NbTi2N3 in I4/mmm, (001) plane strained biaxially by +2.25%, remaining dimensions unchanged | LAK | density of states N(E) averaged over approximately E_F ± 0.2 eV: 0.458 states/eV per atom
Cu2Pt in Fm-3m | PBEsol | cell volume per atom: 15.5 Å³/atom
ordered Sc0.5Al0.5N in P-6m2, shear strain of +1.5% between the [1-100] and [0001] directions | GW (G₀W₀@PBE) | theoretical lowest direct bandgap: 2.722 eV
CaRb2H4 in I4/mmm, under biaxial strain of -1% in the (110) plane | PET-MAD-S 1.6 (machine-learned potential) | ΔE vs. the undeformed cell: 0.546 meV per atom | average in-plane stress (tensile positive): -0.425 GPa
CeYIr6B4 in P6/mmm, on the lattice of CeYCo6B4 | PBEsol | mean nearest-neighbour distance: 2.199 Å | average Ir-site bond length (4 nearest neighbors): 2.069 Å
BaSrHfZrO6 in Pmmm | PBE | formation enthalpy: -3.34 eV/atom
CoRuSi2 in P4/mmm | PBE (remark: without LO-TO splitting) | top zone-centre optical mode: 448 cm^-1
CuK2As in Cmcm, at 4.5 GPa | PBEsol | average electron effective mass: 0.33 mₑ
KHF2 in I4/mcm, +0.75% uniaxial strain along [100] | HSE06@PBE | theoretical lowest direct bandgap: 9.817 eV
lithium in Fm-3m | PET-OMat-S (machine-learned potential) | cell volume per atom: 20.1 Å³/atom [experiment: volume 21.35 Å³/atom (diffraction)]
fluorite zirconia | LDA | incompressibility: 270 GPa [experiment: ZrO2 (cubic, Fm-3m): bulk modulus 239 GPa (film, nanostructure, nanocrystalline, 5-10 nm grains, stabilizer-free, derived from indentation, nanoindentation)]
corundum-type gallium oxide, under biaxial strain of -3% in the (0001) plane | PBEsol | hole effective mass (harmonic mean over directions): 1.213 mₑ | average in-plane stress (tensile positive): -15.00 GPa
GeSi2 in I-4m2 | HSE06@PBE | theoretical bandgap: 1.07 eV
hexagonal-diamond germanium, +3% axial strain in the [11-20] direction | Tersoff (force field) (remark: without LO-TO splitting) | top zone-centre optical mode: 327 cm^-1 [experiment: unstrained Ge (4-layer polytype, P63/mmc): highest zone-centre phonon 299 cm⁻¹ (powder, Raman)]
rocksalt lutetium nitride | r2SCAN | a: 4.750 Å | mass density: 11.71 g/cm3 | mean nearest-neighbour distance: 2.375 Å [experiment: a = 4.76 Å, density 11.6 g/cm³ (cubic, 298 K)]
δ-WN in P-6m2, -0.75% uniaxial strain along [11-20] | PBE | density of states N(E) averaged over approximately E_F ± 0.2 eV: 0.521 states/eV per atom | average Fermi velocity: 6.999 10⁵ m/s | ΔE vs. the undeformed cell: 0.895 meV per atom | uniaxial stress σ (positive in tension): -3.884 GPa
manganese metavanadate in C2/m, lattice parameters set to CoV2O6 values | PBEsol (remark: doubtful) | maximum spin magnetic moment on a single atom: 3.521 Bohr magnetons
ZnSnO2 in P4mm | rev-vdW-DF2 | mass density: 5.195 g/cm3 | mean nearest-neighbour distance: 2.073 Å | a: 3.882 Å | lattice constant c: 4.583 Å | average Zn-site bond length (4 nearest neighbors): 2.017 Å
ScInAlN3 in P3m1, -0.75% uniaxial strain along [11-20] | r2SCAN | mean lateral strain ε_lat: 0.189 %
ordered Cd0.5Zn0.5O in R3m, under biaxial strain of +0.5% in the (11-20) plane | PBE | ε_zz (z normal to the (11-20) plane): -0.546 %
NbWMo2Te8 in P-6m2 | RPBE | density of states N(E) averaged over approximately E_F ± 0.4 eV: 0.275 states/eV per atom
copper indium diselenide in R3m, under biaxial strain of -1.5% in the (10-10) plane | MACE-MPA-0 (machine-learned potential) | cell volume per atom: 24.8 Å³/atom [experiment: unstrained CuInSe2 (I-42d): volume 24.30 Å³/atom (293 K, diffraction)]
Hf8Si7Ge in C2/m | r2SCAN | density of states N(E) averaged over approximately E_F ± 0.4 eV: 0.415 states/eV per atom
α-bismuth triborate, under biaxial strain of +1.5% in the (100) plane | mBJ | average electron effective mass: 1.25 mₑ
W3MoSe8 in Imm2, -0.75% biaxial strain in the (010) plane | GFN1-xTB (tight binding) | hole effective mass (harmonic mean over directions): 0.831 mₑ | ΔE vs. the undeformed cell: 1.264 meV per atom | average in-plane stress (tensile positive): -1.447 GPa
chalcopyrite-type LiPN2, under biaxial strain of -1% in the (001) plane | HSE06@PBE | theoretical bandgap: 5.09 eV
AgCu5AlSn in R3m | PBEsol | a: 4.226 Å | lattice constant c: 21.57 Å | mass density: 8.529 g/cm3 | mean nearest-neighbour distance: 2.490 Å
InFe2HfSb in I4mm | PBE | density of states N(E) averaged over approximately E_F ± 0.4 eV: 0.712 states/eV per atom | maximum spin magnetic moment on a single atom: 2.560 Bohr magnetons
AuCs2SbI6 in P4/mmm | r2SCAN | cell volume per atom: 43.4 Å³/atom
InGa3N4 in P3m1 | MACE-MPA-0 (machine-learned potential) | cell volume per atom: 12.7 Å³/atom
NbSSe, two-dimensional crystal, under an in-plane biaxial strain of +3% | PET-OMat-S (machine-learned potential) | frequency of the lowest Γ-point optical mode (negative values denote imaginary frequencies): 150.1 cm^-1
rutile WO2 in P42/mnm | PBE | cell volume per atom: 11.2 Å³/atom [experiment: WO2 (P21/c): volume 11.09 Å³/atom (diffraction)]